Simulation summary

When Ge3SiC4 (space group P-6m2) (-2% uniaxial strain along [11-20]) is calculated with r²SCAN+rVV10, the average Poisson strain is 0.365 %.
When Ba3SrNi4O8 (space group Imm2) (+1% uniaxial strain along [001]) is calculated with PET-OMat-S (machine-learned potential), the average volume per atom is 15.9 Å³ per atom.
We ran MACE-MPA-0 (machine-learned potential) on HfBa2O4 (space group I4/mmm) (+1% biaxial strain in the (110) plane) and found that its average volume per atom is 17.4 Å³ per atom.
When B1 rubidium chloride is calculated with SevenNet-0 (machine-learned potential), the average volume per atom is 37.8 Å³ per atom. In the lab, RbCl (Fm-3m) shows a volume of 35.60 Å³/atom (diffraction).
We ran r²SCAN on AlAsO4 (space group Cmcm) (on the lattice of AlNbO4) and found that its computed direct gap Eg,dir is 2.635 eV.
When Fe3Mn8Nb (space group P3m1) is calculated with GGA-PBEsol (remark: doubtful), the average volume per atom is 11.2 Å³ per atom.
We ran r²SCAN on SrPdTl (space group P-62m) and found that its average volume per atom is 25.5 Å³ per atom.
When AuAlSnSe4 (space group C2) (I-4 order) is calculated with TASK, the computed bandgap is 1.26 eV.
When SnAl2Rh2 (space group P-3m1) (on the lattice of Rh2In2Sn) is calculated with HSE, the mean density of states in a window of roughly ±0.2 eV centred on EF is 0.363 states/eV per atom.
When Cd2SiGeP3Bi (space group P1) is calculated with HSE, the crystallographic density Dx is 5.341 g/cm³, the average nearest-neighbor distance is 2.394 Å, the lattice constant a is 5.862 Å, the b-axis length is 6.028 Å, the c lattice constant is 6.857 Å and the ⟨d⟩ from the Bi site to its 4 NNs is 2.745 Å.
We ran r²SCAN+D3(BJ)-ATM on C4H9PO4Se (space group Pc) and found that its harmonic average of the effective mass of holes over crystal directions is 1.504 m_0.
We ran PET-MAD-S 1.6 (machine-learned potential) on Pt4Ag2InGa (space group P4/mmm) (+2% biaxial strain in the (001) plane, other dimensions held) and found that its E(ε) − E(0) is 11.95 meV per atom and its avg. in-plane stress (+ = tension) is 5.620 GPa.
We ran GGA-PBEsol on MnRuRhGe (space group F-43m) (-2% biaxial strain in the (001) plane) and found that its crystallographic density Dx is 10.56 g/cm³, its average nearest-neighbor distance is 2.569 Å, its shortest center-to-vertex distance in the Ru coordination polyhedron is 2.569 Å, its longest Ru bond length in the first coordination shell is 2.569 Å and its εzz (z normal to the (001) plane) is 2.470 %.
When ZrSiGe2 (space group Pmm2) is calculated with TASK, the computed bandgap is 0.00 eV.
When Bi2STeH2 (space group P-3m1) is calculated with WC, the formation energy per atom is 0.06 eV per atom.
When Zn4MgSSe4 (space group R3m) (-1.5% biaxial strain in the (10-10) plane) is calculated with GGA-PBEsol, the harmonic average of the effective mass of holes over crystal directions is 0.315 m_0, the E(ε) − E(0) is 3.696 meV per atom and the avg. in-plane stress (+ = tension) is -1.661 GPa.